Computed values

compound & symmetry & system & functional & remark & result & experiment \\
\hline
yttrium nickel germanide YNiGe3 & #65 & - & MS2 & - & lattice constant a 4.053 Å; lattice constant b 21.373 Å; lattice constant c 4.047 Å & a = 4.06, b = 21.529, c = 4.063 Å (SmNiGe3-type orthorhombic, powder XRD, on the paper's own axes) \\
L12 ZrRh3 & Pm-3m & - & revPBE+D3 & - & isotropic shear modulus 132 GPa; isotropic Young's modulus 335 GPa; isotropic Poisson's ratio 0.266; elastic constant C11 360 GPa; elastic constant C12 178 GPa; elastic constant C13 178 GPa & - \\
gallium vanadium sulfide GaV4S8 & #216 & - & PBEsol & - & bulk modulus 90 GPa & bulk modulus 116.3 GPa (single crystal, 295 K, single-crystal synchrotron X-ray diffraction in a diamond anvil cell) \\
Ti2AlC MAX phase & P63/mmc & - & rVV10 & - & energy of formation -0.66 eV/atom & - \\
fersmite (calcium metaniobate) & - & on the r2SCAN structure & HSE06 & - & theoretical band gap 5.33 eV & - \\
Na2MnGe2Se6 & I4/mcm & - & revPBE+D3 & D3 may have made this false & volume 24.1 Å³/atom & volume 26.19 Å³/atom (153 K, diffraction) \\
wolframite-type magnesium tungsten oxide & #13 & on the r2SCAN structure & GLLB-SC & - & theoretical least direct gap 5.69 eV & band gap 4.06 eV (wolframite, monoclinic) \\
Li2ZnSnSe4 & Pc & - & r²SCAN+D4 & - & volume 24.5 Å³/atom & volume 24.45 Å³/atom (296 K, diffraction) \\